Simulation summary

| Formula | Symmetry | System | Method | Remark | Result | measured |
|---|---|---|---|---|---|---|
| SnSi3Ge4 | Cm, monoclinic | -0.8% biaxial strain in the (001) plane | GGA-PBE | - | longest center-to-vertex distance in the Si coordination polyhedron 2.502 angstrom; εzz (z normal to the (001) plane) 0.428 % | - |
| Na6O2BrI | P4/mmm, tetragonal | - | GGA-PBE | - | harmonic mean of the directional hole effective masses 1.357 mₑ; shear modulus (VRH average) 20.83 GPa; Young's modulus E in the Hill approximation 50.86 GPa; elastic tensor component C11 57.81 GPa; elastic tensor component C12 17.03 GPa | - |
| HfTiSe4 | - | nanosheet, +1% uniaxial strain along a shortest lattice vector | GGA-PBE | - | cell parameter a 3.699 angstrom; cell length b 6.330 angstrom; average nearest-neighbor distance 2.606 angstrom; height difference Δz between the highest and lowest atoms 3.157 angstrom; smallest first-neighbour distance of hafnium 2.663 angstrom; longest center-to-vertex distance in the Hf coordination polyhedron 2.673 angstrom | - |
| BaSrTa2O6 | Fm-3m | - | GGA-PBEsol | - | lowest zone-center optical phonon frequency (negative if imaginary) 86.10 1/cm | - |
| InGaAl2AsSb3 | Pm, monoclinic | +1% uniaxial strain along [010] | MACE-MPA-0 (machine-learned potential) | - | volume 30 Å³ per atom | - |
| orthorhombic CaH2 | - | - | optB88-vdW | - | calculated Eg 3.2 eV | - |
| hexagonal Ni2In | P6_3/mmc, hexagonal | - | revTPSS | - | calculated Eg 0.0 eV | - |
| Sr2ZrTiO6 | I4/m, tetragonal | +1.5% biaxial strain in the (001) plane, other dimensions held | GGA-PBE | - | average nearest-neighbor distance 2.143 angstrom; smallest first-neighbour distance of zirconium 2.100 angstrom; longest center-to-vertex distance in the Zr coordination polyhedron 2.121 angstrom | - |
| CoPd2Ni | Cmmm, orthorhombic | - | EAM (force field) | without LO-TO splitting | ω_max(Γ) 261 1/cm | - |
| La2Au3Sb | Pmm2, orthorhombic | +1% biaxial strain in the (001) plane, other dimensions held | PET-MAD-S 1.6 (machine-learned potential) | - | E_strain 2.456 meV atom⁻¹; average in-plane stress (tensile positive) 1.512 GPa | - |
| cubic TaN | - | - | GGA-PBE | doubtful | density of states within about 0.2 eV of the Fermi energy 0.383 states/eV per atom | - |
| rocksalt ZnO | - | - | GGA-PBEsol | - | shear modulus (VRH average) 69.21 GPa; Young's modulus E in the Hill approximation 184.9 GPa; VRH Poisson's ratio 0.336; longitudinal sound velocity vl (polycrystalline) 6.361 km/s; transverse sound velocity vt of the polycrystalline aggregate 3.162 km/s; Debye temperature from elastic constants 494.3 K | ZnO (P63mc): shear modulus = 45.6 GPa (polycrystal, 298 K, density 5700 kg/m3, read from graph), Young's modulus = 123.5 GPa (ceramic, pore-free), Poisson's ratio = 0.358 (single crystal), longitudinal speed of sound = 6.4 km/s (300 K), transverse speed of sound = 2.84 km/s (Voigt-Reuss-Hill average of measured elastic constants), Debye temperature = 414 K (calorimetric, T→0 limit from published cryogenic heat capacities) |
| Zn2Sc3AlO8 | R-3m, rhombohedral | -1% biaxial strain in the (0001) plane | GGA-PBEsol | - | E_strain 2.646 meV atom⁻¹; average in-plane stress (tensile positive) -3.519 GPa | - |
| cubic PbZrO3 | Pm-3m | started as Pmmm | GGA-PBEsol | - | volume 14 Å³ per atom | PbZrO3 (Pbam): volume = 14.25 Å³/atom (300 K, diffraction) |
| Na2YAuCl6 | Fm-3m, cubic | - | GGA-PBE | - | ΔHf -1.5 eV/atom | - |
| Pt4S3Se4Te | Pm, monoclinic | - | rev-vdW-DF2 | - | theoretical density 8.502 g cm⁻³; average nearest-neighbor distance 2.388 angstrom; cell parameter a 7.326 angstrom; cell length b 3.681 angstrom; cell parameter along the c axis 9.564 angstrom; interaxial angle β in the conventional cell 91.51 degrees | - |
| Mn3FeSi2O8 | P2_1, monoclinic | - | r²SCAN | - | highest spin moment of any atom 4.560 μ_B | - |
| Te | Pm-3m, cubic | started as C2/m | rVV10 | - | cell parameter a 3.235 angstrom; theoretical density 6.257 g cm⁻³; average nearest-neighbor distance 3.235 angstrom; shortest Te–X distance (X any atom) 3.235 angstrom | Te (hexagonal-rhombohedral, metallic, P3121): density = 6.24 g/cm³ |
| TiSi2O6 | C222, orthorhombic | - | SevenNet-l3i5+D3(BJ) (machine-learned potential) | - | volume 16 Å³ per atom | - |
| InNbC2 | P6_3mc, hexagonal | -1.5% biaxial strain in the (0001) plane | PET-MAD-S 1.6+D3(BJ) (machine-learned potential) | - | E_strain 3.747 meV atom⁻¹; average in-plane stress (tensile positive) -2.679 GPa | - |
| ScFe6Ge6 | P6/mmm | spins alternating (0001) planes | GGA-PBE | - | calculated Eg 0.0 eV | - |
| cubic CsSnI3 | Pm-3m, cubic | - | PET-OMat-S (machine-learned potential) | - | longitudinal sound velocity vl (polycrystalline) 2.494 km/s; transverse sound velocity vt of the polycrystalline aggregate 1.302 km/s; Debye temperature from elastic constants 117.8 K | - |
| GaAlN2 | P3m1, trigonal | -3.6% biaxial strain in the (0001) plane, other dimensions held | LAK | - | harmonic mean of the directional hole effective masses 0.752 mₑ | - |
| Eu2Al2GeS7 | P-42_1m, tetragonal | - | PBE+U | - | volume 25 Å³ per atom | - |